Simulation summary

Q: What does DFT-PBE give for InGaN2 (P3m1) (ordered, space group P3m1, 50% unlike pairs)?
A: The calculated band gap Eg is 0.37 eV.
When In0.5Ga0.5N (alloy, wurtzite, P63mc) is measured, the band gap is 1.75 eV (film, 295 K, optical absorption).

Task: estimate the DFT-PBEsol result for Ge3Si3N8 (Pm) (+2% biaxial (010) strain at constant perpendicular cell length).
Answer: calculated band gap Eg 2.81 eV

Q: What does DFT-PBEsol give for Ga7BP8 (Pm)?
A: The calculated band gap Eg is 0.92 eV.

Task: estimate the DFT (r2SCAN) result for ScP2S4I (P4/mmm) (3 GPa).
Answer: calculated band gap Eg 0.00 eV

Task: estimate the DFT-PBE result for Rh2Al5 (P63/mmc) (ε_biax = +1.5% in the (10-10) plane).
Answer: calculated band gap Eg 0.00 eV

Task: estimate the DFT (r2SCAN) result for AuAlSe2 (P3m1).
Answer: calculated band gap Eg 0.00 eV

Task: estimate the DFT-PBEsol result for In2GaAlN4 (P3m1) (ε_biax = +0.5% in the (0001) plane).
Answer: calculated band gap Eg 0.47 eV

Q: What does HSE06@PBE give for cubic spinel germanium nitride?
A: The calculated band gap Eg is 3.42 eV.

Q: What does PBE+rVV10L give for cubic PbHfO3 (Pm-3m)?
A: The calculated band gap Eg is 2.40 eV.
In the lab, PbHfO3 (perovskite, Pbam) shows a band gap of 3.4 eV (optical measurement).

Q: What does HSEsol give for ScYGaN3 (C2/c) (using the ScInGaN3 cell parameters)?
A: The calculated band gap Eg is 1.68 eV.

Task: estimate the DFT-PBE result for Ag3CuCl2Br2 (R-3m) (1 GPa) (remark: doubtful: the gap is so narrow that the bands may be crossed or inverted).
Answer: calculated band gap Eg 0.06 eV

Q: What does B3PW91 give for Ru4CSi3 (R3) (remark: doubtful: the step to a band edge, which was taken from another method's bands, may not hold here)?
A: The calculated band gap Eg is 1.06 eV.

Task: estimate the DFT-PBE result for Pt3SSe3Te2 (P3m1).
Answer: calculated band gap Eg 0.00 eV

Task: estimate the DFT (LDA) result for Hf2SSeTe2 (Cm) (ε_biax = -1% in the (100) plane).
Answer: calculated band gap Eg 0.00 eV

Q: What does optB88-vdW give for Au2Cu2In3Sn (Pmm2) (ε_biax = +0.5% in the (001) plane)?
A: The calculated band gap Eg is 0.00 eV.

Q: What does mBJ give for α-Ga2O3 (R-3c)?
A: The calculated band gap Eg is 4.85 eV.
As measured, it has a band gap of 5.1 eV (α, corundum).

Q: What does DFT (LDA) give for Mg2TiGeO6 (R3) (+0.5% [0001] uniaxial strain)?
A: The calculated band gap Eg is 3.27 eV.

Task: estimate the vdW-DF-C09 result for Fe2RhCo (P4/mmm) ([100]–[001] shear strain: +1.12%).
Answer: calculated band gap Eg 0.00 eV

Q: What does HSE06@PBE give for cubic ZrO2 (Fm-3m)?
A: The calculated band gap Eg is 5.37 eV.
As measured, it has a band gap of 5.8 eV (cubic fluorite, indirect).

Q: What does HSE06@PBE give for SiO2 (P212121)?
A: The calculated band gap Eg is 7.41 eV.
Experiment gives SiO2 (phase not stated) a band gap of 9.0 eV (300 K).

Q: What does hybrid DFT (HSE06) give for Sn3Sb4 (I-43d) (3 GPa)?
A: The calculated band gap Eg is 0.00 eV.

Q: What does vdW-DF-cx give for TaWSSe3 (P3m1) (-3% uniaxial strain along [11-20])?
A: The calculated band gap Eg is 0.00 eV.

Task: estimate the r2SCAN+D3(BJ) result for W2SSe3 (P3m1).
Answer: calculated band gap Eg 1.05 eV

Task: estimate the hybrid DFT (HSE06) result for Rb2YCuCl6 (Fm-3m).
Answer: calculated band gap Eg 4.39 eV